Calculated properties

MACE-MPA-0 (machine-learned potential) run on Sc3Mn3Sn2 in P-6m2 finished: bulk modulus B0 = 48 GPa
DFT (LDA) run on tetragonal SnWO5 in I4mm, No. 107, at 12 GPa finished: cell volume per atom = 16.2 Å3/atom
PET-OMat-S (machine-learned potential) run on hexagonal WSiC2 in P63mc, No. 186, +3% biaxial strain in the (0001) plane (remark: without LO-TO splitting) finished: ω_max(Γ) = 697 1/cm
PET-OMAD-S (machine-learned potential) run on rhombohedral Ta3W2C3Si2 in R3m, No. 160 finished: softest optical mode frequency at q = 0 (negative if unstable) = -28.58 1/cm
DFT-PBEsol run on orthorhombic MgW in Cmmm, No. 65, -3% biaxial strain in the (010) plane finished: longest Mg–neighbour distance in the first coordination sphere = 3.254 Å, strain component in the direction normal to (010) = 2.024 %
DFT-PBE run on NdFeAuSi3 in P-6m2 finished: cell volume per atom = 16.5 Å3/atom
DFT-PBEsol run on trigonal ZrMo3C2N2 in P-3m1, No. 164, +3% biaxial strain in the (11-20) plane finished: cell volume per atom = 11.1 Å3/atom
LAK run on epsilon-FeSi-type nickel monosilicide (remark: doubtful: it includes the strain energy of another functional's geometry) finished: relative total energy (Pnma phase taken as zero) = 73.85 meV atom⁻¹
MACE-MPA-0 (machine-learned potential) run on trigonal B2NP in P3m1, No. 156, -1% uniaxial strain along [1-100] (remark: without LO-TO splitting) finished: ω_max(Γ) = 734 1/cm
DFT (r2SCAN) run on cubic Li3Ga in Fm-3m, No. 225 finished: mean density of states in a window of roughly ±0.2 eV centred on EF = 0.373 states/eV per atom
AM05 run on MnMoN2 in P63/mmc finished: mean density of states in a window of roughly ±0.2 eV centred on EF = 0.443 states/eV per atom, maximum local spin moment = 1.902 μB
MACE-MPA-0 (machine-learned potential) run on BaGaAlTe4 in I222 finished: softest optical mode frequency at q = 0 (negative if unstable) = 32.07 1/cm
HSEsol run on titanous fluoride, 2D form, +1% biaxial strain in its plane finished: calculated bandgap energy = 2.73 eV
rev-vdW-DF2 run on trigonal chromium disulfide in P-3m1, No. 164, -2.4% uniaxial strain along [1-100] finished: cell parameter a = 3.254 Å, cell length c = 5.339 Å, density ρ = 3.878 g cm⁻³, average nearest-neighbour interatomic distance = 2.323 Å, shortest Cr–X distance (X in the first shell) = 2.323 Å, longest Cr–neighbour distance in the first coordination sphere = 2.338 Å
MACE-MPA-0 (machine-learned potential) run on vacancy-ordered double perovskite cesium hexachlorotellurate(IV), at 3 GPa finished: cell volume per atom = 29.2 Å3/atom [experiment: Cs2TeCl6 (Fm-3m) at ambient pressure: volume = 31.69 Å³/atom (diffraction)]
DFT-PBE run on rhombohedral ZnTiCl6 in R-3, No. 148 finished: calculated direct band gap = 1.987 eV
DFT (LDA) run on trigonal Pb3SSe2 in P-3m1, No. 164 finished: E_form = -0.55 eV atom⁻¹
SCAN run on cubic V6SiAs in Pm-3, No. 200, -0.5% uniaxial strain along [001] finished: calculated bandgap energy = 0.00 eV
DFT-PBEsol run on rhombohedral Ta2MoCo9 in R3m, No. 160, +1.6% biaxial strain in the (0001) plane finished: cell volume per atom = 11.6 Å3/atom
GFN1-xTB (tight binding) run on triclinic Ga3Al3AsP5 in P1, No. 1 (remark: without LO-TO splitting) finished: ω_max(Γ) = 394 1/cm
DFT-PBEsol run on anatase-type ZrO2 in I41/amd, -0.5% uniaxial strain along [001] (remark: without LO-TO splitting) finished: ω_max(Γ) = 614 1/cm [experiment: unstrained ZrO2 (monoclinic, P21/c): highest zone-centre phonon = 757 cm⁻¹ (highest Raman-active mode, Raman spectroscopy)]
DFT-PBEsol run on monoclinic SnSiO4 in P2, No. 3, +1.6% biaxial strain in the (100) plane, other dimensions held finished: ΔE vs. the undeformed cell = 1.288 meV atom⁻¹, mean in-plane stress σ∥ (positive = tensile) = 1.173 GPa
rigid-ion Morse (force field) run on MgZnGeO4 in Imma, +2% uniaxial strain along [100] finished: ΔE vs. the undeformed cell = 3.321 meV atom⁻¹, uniaxial stress (+ tensile, − compressive) = 5.063 GPa
rev-vdW-DF2 run on NbW3S7Se in P3m1 finished: cell parameter a = 3.223 Å, cell length c = 24.78 Å, density ρ = 7.060 g cm⁻³, average nearest-neighbour interatomic distance = 2.442 Å